[PET-OMAD-S (machine-learned potential)] SiGe2N4 (space group P21/m): mean atomic volume = 11.7 A^3/atom
[PBE+D3] Sb₂Te₃ (space group R3̄m, no. 166): mean atomic volume = 32.3 A^3/atom [measured: volume 31.97 Å³/atom (302 K, diffraction)]